Computed values

Q: What does hybrid DFT (HSE06) give for Na4CdO3 (No. 44)?
A: The calculated bandgap is 2.60 eV.

Task: estimate the rev-vdW-DF2 result for Y2O2S (P63/mmc).
Answer: calculated bandgap 2.79 eV
Measurements on Y2O2S (P-3m1) find a band gap of 4.6 eV.

Q: What does GW (G₀W₀@r²SCAN) give for NaSrSb (No. 62)?
A: The calculated bandgap is 2.16 eV.

Q: What does hybrid DFT (HSE06) give for NaPt2Se3 (No. 166)?
A: The calculated bandgap is 1.25 eV.

Task: estimate the hybrid DFT (HSE06) result for Zn2TeI2 (I-4m2).
Answer: calculated bandgap 2.94 eV

Q: What does hybrid DFT (HSE06) give for rubidium germanium chloride (No. 160)?
A: The calculated bandgap is 2.04 eV.
When RbGeCl3 (P21/m) is measured, the optical gap is 3.9 eV (powder, UV-visible absorption edge).

Q: What does r²SCAN+rVV10 give for CsLiCdSe2 (I-4m2)?
A: The calculated bandgap is 2.24 eV.

Q: What does DFT (PBEsol) give for Li2NiAl (No. 216)?
A: The calculated bandgap is 0.00 eV.

Q: What does DFT (r2SCAN) give for Ti4NiH5 (I-4m2)?
A: The calculated bandgap is 0.00 eV.

Q: What does hybrid DFT (HSE06) give for BiCuO2 (No. 11)?
A: The calculated bandgap is 1.89 eV.

Task: estimate the G0W0 with spin-orbit coupling result for Rb2NiF6 (Fm-3m).
Answer: calculated bandgap 5.87 eV

Q: What does hybrid DFT (HSE06) give for K5V3F20 (No. 2)?
A: The calculated bandgap is 3.48 eV.

Task: estimate the DFT (r2SCAN) result for sodium pyrosulfate (No. 2).
Answer: calculated bandgap 6.15 eV

Task: estimate the DFT (r2SCAN) result for AgO (Pm-3n).
Answer: calculated bandgap 0.00 eV
When AgO (P21/c) is measured, the band gap is 1.1 eV (upper end of a quoted experimental range).

Q: What does hybrid DFT (HSE06) give for SbOF3 (P42/mnm)?
A: The calculated bandgap is 4.17 eV.

Q: What does r²SCAN+rVV10 give for LaSeF (P63/mmc)?
A: The calculated bandgap is 2.08 eV.
Measurements on it find a band gap of 2.81 eV (powder, diffuse reflectance).

Q: What does DD-r²SCANH with spin-orbit coupling give for macedonite (lead titanate)?
A: The calculated bandgap is 3.61 eV.

Task: estimate the hybrid DFT (HSE06) result for erbium phosphate (No. 63) (remark: 4f levels left out).
Answer: calculated bandgap 8.05 eV

Q: What does DFT (r2SCAN) give for Cs4K2(O2)3 (No. 71)?
A: The calculated bandgap is 2.14 eV.

Task: estimate the r²SCAN+rVV10 result for BaZrCl6 (R-3).
Answer: calculated bandgap 4.01 eV

Task: estimate the hybrid DFT (HSE06) result for SrP3 (No. 12).
Answer: calculated bandgap 0.96 eV

Task: estimate the an optimally tuned hybrid with spin-orbit coupling result for thallium tetrachlorogallate (No. 88).
Answer: calculated bandgap 6.59 eV

Q: What does DFT (PBEsol) give for BaPd2Bi2 (No. 129)?
A: The calculated bandgap is 0.00 eV.

Task: estimate the DFT (r2SCAN) result for MgS2 (No. 62).
Answer: calculated bandgap 1.83 eV